crystal, symmetry, case, method, remark, result, expt.
hexagonal Laves phase GdRu₂, -, -, HSE06, -, lattice parameter a 5.233 Å; c lattice constant 9.031 Å, "a = 5.276, c = 8.904 Å (MgZn2 type (C14))"
Ca4Al6WO16, I-43m, -, PBE, -, lattice parameter a 9.451 Å, a = 9.29 Å (diffraction)
Tl₄CdI₆, "P4/mnc, #128", after r2SCAN+rVV10 structural relaxation, LC-ωPBE, -, computed E_g^dir 6.76 eV, band gap = 2.8 eV
antifluorite rubidium sulfide, "Fm-3m, #225", -, HSE06, -, lattice parameter a 7.782 Å, a = 7.65 Å (antifluorite)
hexagonal cadmium sulphide, -, -, "PET-OMat, harmonic, on a structure that the potential relaxed and DFT didn't", without LO-TO splitting, highest-frequency Γ mode without LO–TO splitting 281 cm-1, "CdS (F-43m): highest zone-centre phonon = 246 cm⁻¹ (film, 4.1 nm, 100 K, in situ resonant Raman)"
rock-salt europium telluride, -, -, HSE06, -, computed bandgap energy 1.54 eV, "optical gap = 2.0 eV (NaCl structure, 300 K, absorption edge, optical absorption)"
MnAl2O4 spinel, Fd-3m, -, r²SCAN, -, spin magnetic moment of Mn 3.95 μ_B, "ordered moment = 3.3 μB (spinel, for Mn, neutron diffraction)"
C15 YIr₂, -, -, "PET-MAD (a learned potential that was trained on r2SCAN), at its own relaxed structure and not DFT's", -, V/N 17.9 Å³ per atom, volume = 17.75 Å³/atom (diffraction)
fcc yttrium dihydride, -, -, r2SCAN+D4, -, V/N 11.6 Å³ per atom, volume = 12.02 Å³/atom (diffraction)
C15 HfV₂, -, -, BEEF-vdW, -, lattice parameter a 7.326 Å, a = 7.35 Å (diffraction)
rock-salt SrS, Fm-3m, -, PBE+D3, -, ε(0) 11.1, static permittivity = 9.4
α-Ta5Si3, I4/mcm, -, rev-vdW-DF2, -, lattice parameter a 6.534 Å; c lattice constant 11.879 Å, "a = 6.516, c = 11.873 Å (α, Cr5B3 type)"
NaBH4, P42/nmc, -, r2SCAN0, -, lattice parameter a 4.287 Å; c lattice constant 5.782 Å, "a = 4.332, c = 5.869 Å (10 K, neutron powder diffraction)"
tetragonal pentamolybdenum trisilicide, -, -, r2SCAN+D4, -, lattice parameter a 9.618 Å; c lattice constant 4.881 Å, "a = 9.642, c = 4.909 Å"
hexagonal lanthana, -, -, PBE+D3, -, lattice parameter a 3.922 Å; c lattice constant 6.101 Å, "a = 3.937, c = 6.13 Å (hexagonal)"
half-Heusler TiNiSb, -, -, optB88-vdW, -, V/N 17.5 Å³ per atom, volume = 16.87 Å³/atom (diffraction)